First-principles data

Fe4MnCoPt4Ni2 [No. 99], (2,2) superlattice by HSE06 => largest on-site spin moment 4.054 μB
GaNbO4 [No. 13] by r2SCAN => ΔEf -2.61 eV/atom
CuNiAlB2 [No. 65], (2,2) superlattice by PBEsol => N(E) within ~0.4 eV of EF 0.352 states/eV per atom
rock-salt TiN [Fm-3m] by GFN1-xTB (tight binding) => atomic volume 9.2 A^3/atom; vs experiment: volume 9.49 Å³/atom (diffraction)